In experiments on GaN (P63mc), a = 3.189, c = 5.186 Å (wurtzite, single crystal, 5e+19 carriers per cm³, 298 K, platelets grown at high pressure, high free-electron concentration, X-ray diffraction). Calculations on wurtzite gallium nitride with BLYP yield a lattice constant a of 3.251 angstrom and a lattice parameter c of 5.303 angstrom.

In the lab, AgInSe2 (I-42d) shows a band gap of 1.24 eV (chalcopyrite). With HSE06, we obtain for chalcopyrite silver indium selenide a computed E_g of 1.0 eV.

In the lab, LaVO4 (P21/c) shows a band gap of 3.5 eV (monoclinic monazite, powder). Calculations on monazite-type lanthanum vanadate (at the r2SCAN geometry) with CAM-B3LYP yield a computed E_g of 8.4 eV.

With RPBE, we obtain for UB2 (P6/mmm) a magnetic moment per atom of 0.0 μ_B/atom.

When Ni1 Si3 Y1 (Cmmm) is measured, a = 3.93, b = 21.021, c = 3.96 Å (single crystal, single-crystal X-ray diffraction, on the paper's own axes). Calculations on Ni1 Si3 Y1 (Cmmm) with r2SCAN yield a lattice constant a of 3.924 angstrom, a unit cell dimension b of 20.924 angstrom and a lattice parameter c of 3.956 angstrom.

In experiments on GeS2 (P21/c), the volume is 25.78 Å³/atom (diffraction). Calculations on high-temperature germanium disulfide with PBEsol yield a cell volume per atom of 27 Å^3/atom.

In the lab, CsI (Pm-3m) shows a zone-centre TO phonon of 63.71 cm⁻¹. With r2SCAN, we obtain for CsCl-type cesium iodide (Pm-3m) an ω_TO(Γ) of 57.0 cm^-1.

With optB88-vdW, we obtain for double perovskite Cs2TlAgBr6 a cell volume per atom of 35 Å^3/atom.